trigonal BaYHO2 [No. 154] by DD-r²SCANH with spin-orbit coupling => calculated band gap Eg 6.21 eV
tetragonal Ta2Ru3Te [No. 139] by DFT-r2SCAN => calculated band gap Eg 0.00 eV
triclinic Sr10PbBi4HfO24 [No. 2] by DFT-r2SCAN => calculated band gap Eg 1.50 eV
trigonal ThCu2P2 [No. 164] by DFT-HSE06 => calculated band gap Eg 0.38 eV
tetragonal CsMg4As3 [No. 123] by DFT-r2SCAN => calculated band gap Eg 1.58 eV
orthorhombic LaInTiO5 [No. 62] by DFT-r2SCAN => calculated band gap Eg 3.11 eV
P2O5 [P41212] by GW (G₀W₀@r²SCAN) => calculated band gap Eg 7.99 eV; vs measured: P2O5 (amorphous): optical gap = 8.6 eV (UV absorption edge)
In3AlP4 [P-43m] by DFT-r2SCAN => calculated band gap Eg 1.69 eV; vs measured: In3AlP4 (alloy, P63mc): band gap = 2.05 eV (nanostructure, 300 K, cathodoluminescence)
orthorhombic ordered Mg0.25Cd0.75S [No. 63] by DFT-HSE06 => calculated band gap Eg 2.83 eV
rhombohedral SiS2F12 [No. 148] by DD-r²SCANH => calculated band gap Eg 10.84 eV
orthorhombic Rb2CuVTe2Se2 [No. 43] by r²SCAN+rVV10 => calculated band gap Eg 0.70 eV
orthorhombic Th2InTe [No. 63] by r²SCAN+rVV10 => calculated band gap Eg 0.00 eV
orthorhombic Lu2Ti2O5Se2 [No. 65] by DFT-HSE06 => calculated band gap Eg 1.41 eV
triclinic HfTa5O8(PO4)2(P2O7)F3 [No. 2] by r²SCAN+rVV10 => calculated band gap Eg 3.36 eV
trigonal PdRhTe2 [No. 164] by DFT-r2SCAN => calculated band gap Eg 0.00 eV
orthorhombic (NO2)8Au(PF6)7F6 [No. 65] by HSE06+D3 => calculated band gap Eg 4.82 eV
CeTh3O8 [R-3m] by DFT-HSE06 => calculated band gap Eg 3.51 eV
monoclinic Ba2Sn3O8 [No. 12] by DFT-HSE06 => calculated band gap Eg 3.86 eV
NaMgZnBeScSe5 [Pm] by HSEsol => calculated band gap Eg 2.22 eV
orthorhombic ZnBeS2 [No. 33] by r²SCAN+rVV10 => calculated band gap Eg 3.98 eV
orthorhombic Ca7CuZn8O16 [No. 31] by r²SCANh => calculated band gap Eg 2.62 eV
trigonal AgCu2Ga3O6 [No. 164] by DFT-HSE06 => calculated band gap Eg 1.81 eV
trigonal Sr2Ca3SF8 [No. 164] by DFT-HSE06 => calculated band gap Eg 4.81 eV
tetragonal ordered Mg0.25Cd0.25Zn0.5Te [No. 121] by DFT-HSE06 => calculated band gap Eg 2.24 eV
AgTaMo2S6 [Cmc21] by DFT-HSE06 => calculated band gap Eg 1.32 eV
monoclinic BiAsO3 [No. 13] by r²SCANh => calculated band gap Eg 3.94 eV
MgAlSi10BO24 [P1] by DFT-r2SCAN => calculated band gap Eg 5.40 eV
monoclinic Sc2TeI4 [No. 12] by r²SCAN+rVV10 => calculated band gap Eg 1.36 eV
monoclinic AgSbSiO5 [No. 15] by DFT-HSE06 => calculated band gap Eg 2.77 eV
trigonal CdI [No. 164] by DD-RSH-CAM with spin-orbit coupling => calculated band gap Eg 3.09 eV
Li2ZnSnSe2S2 [Pc] by DFT-HSE06 => calculated band gap Eg 2.95 eV
Ba3HgSnSe2S2F4 [C2221] by DFT-HSE06 => calculated band gap Eg 2.50 eV